With r²SCAN, we obtain for Hf₃Cu₂Ag in P4/nmm a computed electronic band gap of 0.00 eV.
Calculations on Li₉Mg₆AlO₁₂ in P2/m with HSE06 yield a computed electronic band gap of 6.56 eV.
Calculations on Sc₂Ge₂O₇ in Fd-3m (start: r²SCAN) with GW (G0W0 from r2SCAN) yield a computed electronic band gap of 6.44 eV.
Calculations on Rb₃Al₂AsSe₃ in Pnma with HSE06 yield a computed electronic band gap of 2.57 eV.
Calculations on Sc5N4 in R-3m with r2SCAN+rVV10 yield a computed electronic band gap of 0.00 eV.
Calculations on LiNd₃CuHf(SO₄)₄(TeO₃)₄ in P1 with HSE06 (remark: 4f levels left out) yield a computed electronic band gap of 4.24 eV.
Calculations on Gd8Ta7ReO32 in C2 with HSE06 yield a computed electronic band gap of 2.37 eV.
With HSE06, we obtain for Y2Bi12PtRuO24 in R-3 a computed electronic band gap of 1.90 eV.
Calculations on RbKAl₂Ta₂O₆F₆ in Cm with HSE06 yield a computed electronic band gap of 6.04 eV.
With HSE06, we obtain for CsCuHfSe₃ in Cmcm a computed electronic band gap of 1.17 eV. In the lab, CsCuHfSe3 (Cmcm) shows a band gap of 1.2 eV (powder, diffuse reflectance).
Calculations on Y₂PtTe₂ in P-3m1 with r2SCAN+rVV10 yield a computed electronic band gap of 0.00 eV.
Calculations on AlSi₃C₃N in P3m1 with evGW0 yield a computed electronic band gap of 4.05 eV.